Calculated properties

PBE+D3 run on cubic KZnF3 finished: second-order elastic constant C33 = 126 GPa, second-order elastic constant C44 = 32.8 GPa, second-order elastic constant C66 = 32.8 GPa; vs expt.: C44 38.1 GPa
G0W0@HSE06 run on Bi3O4Cl (C2/c), r²SCAN-relaxed geometry finished: calculated min. direct gap = 4.36 eV
B3LYP run on LiNb3O8 (P21/c) finished: ε_∞ = 4.74
r2SCAN-L run on δ-Ni2Si finished: E_form = -0.4 eV per atom; vs expt.: formation enthalpy -33.6 kcal/mol (298 K)